First-principles data

| Formula | Space group | Case | Theory | Result | measured |
|---|---|---|---|---|---|
| orthorhombic MgSiN2 | Pna21 | - | HSE06 hybrid DFT | computed Eg 5.56 eV | band gap 5.6 eV (wurtzite-type superstructure, orthorhombic, powder, X-ray absorption and emission spectroscopy) |
| stannite Cu2ZnSiTe4 | I-42m | - | r2SCAN meta-GGA | calculated density 5.71 g/cm^3; cohesive energy Ec 3.11 eV per atom | density 5.77 g/cm³ (stannite, 300 K, X-ray) |
| La2Co | C2/m, No. 12 | (20-1) slab, ISPIN = 1 | r2SCAN meta-GGA | vacuum work function 2.76 eV | - |
| Mg2RhCu3 | R-3m, No. 166 | (01-12) slab | r2SCAN meta-GGA | vacuum work function 4.06 eV | - |